Crystal; Symmetry; Case; Theory; Remark; Result; expt.
NaAg4Br5; #12; -; revTPSS; -; calculated direct band gap 1.359 eV; -
Cd4SSeTe2; #111; -; Stillinger-Weber (force field); -; cell volume per atom 29.9 Å³ per atom; -
LaYAl2O6; #155; -1.5% isotropic strain within the (0001) plane; SevenNet-0 (machine-learned potential); -; "energy difference ΔE with respect to the unstrained lattice 6.182 meV atom⁻¹; ⟨σ∥⟩ (tension positive) -6.184 GPa"; -
Sb2OSe2; #129; uniaxial [100] strain of -3%; B3LYP; -; calculated VBM–CBM gap 0.00 eV; -
GaB3N2P2; #25; -; LDA; -; hole effective mass (harmonic mean over directions) 0.400 mₑ; -
Y2MnSe4; #227; with the lattice vectors of Y2ZnSe4; HSE06; -; maximum spin magnetic moment on a single atom 4.498 μ_B; -
BaFI; F-43m; -; PBEsol; -; lowest optical-branch frequency at the BZ center (negative for an imaginary mode) -66.23 cm^-1; -
tin antimonide; #123; uniaxial [110] strain of +1.5%; r2SCAN; -; cell volume per atom 29.0 Å³ per atom; unstrained SnSb (Fm-3m): volume 28.79 Å³/atom (diffraction)
GaAlNAs; #156; -3% isotropic strain within the (0001) plane; PET-MAD-S 1.6 (machine-learned potential); -; cell volume per atom 15.8 Å³ per atom; -
SrFePt; Imma; -; PBEsol; -; "lattice parameter a 5.143 Å; unit-cell edge length b 5.675 Å; lattice constant c 7.635 Å; D_calc 10.09 g cm⁻³; average nearest-neighbor distance 2.788 Å; shortest center-to-vertex distance in the Sr coordination polyhedron 3.088 Å"; -
Pb2TeS; #166; -1.5% isotropic strain within the (0001) plane; r2SCAN; -; cell volume per atom 30.1 Å³ per atom; -
InVP2Cl2; #6; +1% isotropic strain within the (100) plane; revPBE; -; magnetization M 0.33 Bohr magnetons per atom; -
BiSbSeTe2; #8; -; PET-MAD-S 1.6+D3(BJ) (machine-learned potential); -; "arithmetic mean of the Voigt and Reuss shear moduli 16.69 GPa; E_Hill 42.26 GPa"; -
PrNi2Ge3; #139; -; PBE; -; ΔEf -0.56 eV atom⁻¹; -
VPtSSe3; #156; -; PBEsol; doubtful: it includes the strain energy of another functional's geometry; ΔEf -0.53 eV atom⁻¹; -
Cs2FCl; #166; +2.4% isotropic strain within the (0001) plane; PBE+D3; -; "energy difference ΔE with respect to the unstrained lattice 2.568 meV atom⁻¹; ⟨σ∥⟩ (tension positive) 0.464 GPa"; -